crystal, space group, case, measured, method, atomic volume [Å3/atom]
AgSbS2, Pnma, (010) plane strained biaxially by +1%, unstrained AgSbS2 (C2/c): volume = 23.17 Å³/atom (diffraction), PBEsol, 23
TiAl8, I4/mmm, -, -, PBEsol, 16
Hf2Si3C2Ge3, R3m, -, -, PBEsol, 17
SrAuSeF, P4/nmm, -, -, PBEsol, 19
ZrTe, P63mc, -, ZrTe (P-6m2): volume = 23.68 Å³/atom (diffraction), HSE06, 28
ZrTeSe2, Pm, -, -, r2SCAN+D3(BJ), 26
Sr2HfS4, Pbam, -, -, PBEsol, 24
B2 CoFe, Pm-3m, (110) plane strained biaxially by +4.5%, unstrained CoFe (Pm-3m): volume = 11.66 Å³/atom (diffraction), LDA, 11
Pt8Sn, I4/mmm, (110) plane strained biaxially by -1.6%, -, PET-OMat-S (machine-learned potential), 16
4H-Ag, P63/mmc, -, volume = 18.04 Å³/atom (diffraction), EAM (force field), 17
FePt2Pd, Pmmm, -, -, PBEsol, 14
Mg2Al, Pnma, -, -, PBEsol, 20